{"compound": "PbLi₂GeS₄", "space_group": "I-42m", "method": "PBEsol", "computed energy gap [eV]": 2.14, "lab value": "band gap 2.41 eV"}
{"compound": "V5Pd", "space_group": "Cmmm", "system": "at 4.5 GPa", "method": "MS-PBEl", "DOS near EF (about ±0.2 eV) [states/eV per atom]": 0.897}
{"compound": "SnSi₂Ge₃", "space_group": "Cm", "method": "rVV10", "volume [Å³ per atom]": 25.1}
{"compound": "AlB2-type CrB₂", "system": "+1.5% shear strain between [1-100] and [11-20]", "method": "MS-B86bl", "magnetic moment [μB/atom]": 0.64}
{"compound": "Zn₄CuRuLa₂", "space_group": "Amm2", "method": "r2SCAN", "intrinsic resistivity at 300 K [μΩ cm]": 72.4}
{"compound": "zincblende HgTe", "system": "-1.2% biaxial strain in the (001) plane", "method": "SOGGA", "volume [Å³ per atom]": 33.9, "lab value": "unstrained HgTe (F-43m): volume 33.85 Å³/atom (diffraction)"}
{"compound": "TiZrAs", "space_group": "I4/mmm", "method": "r2SCAN", "cell length a [Å]": 3.783, "unit-cell edge length c [Å]": 14.84, "ρ [g/cm3]": 6.695, "nearest-neighbor distance averaged over all atoms [Å]": 2.714, "average nearest-neighbor distance around Ti (CN = 8) [Å]": 2.685, "lab value": "a = 3.793, c = 14.802 Å (La2Sb type)"}
{"compound": "wurtzite BeSe", "space_group": "P6₃mc", "method": "r²SCAN+rVV10", "relative energy vs. the sphalerite-type polymorph [meV atom⁻¹]": 7.54}
{"compound": "zincblende CdS", "system": "-2% uniaxial strain along [001]", "method": "PBEsol", "E(ε) − E(0) [meV atom⁻¹]": 0.825, "axial stress under uniaxial loading (tensile positive) [GPa]": -0.520}
{"compound": "NaRbAsH", "space_group": "P3m1", "system": "on the lattice of CsNaAsH", "method": "DSH", "computed energy gap [eV]": 1.69}
{"compound": "GaInRb₂H₄", "space_group": "Amm2", "method": "PBEsol", "remark": "without LO-TO splitting", "maximum zone-center phonon frequency (no LO-TO splitting) [cm⁻¹]": 1568}
{"compound": "Fe5Ir", "space_group": "Cmmm", "method": "rev-vdW-DF2", "magnetic moment [μB/atom]": 2.24}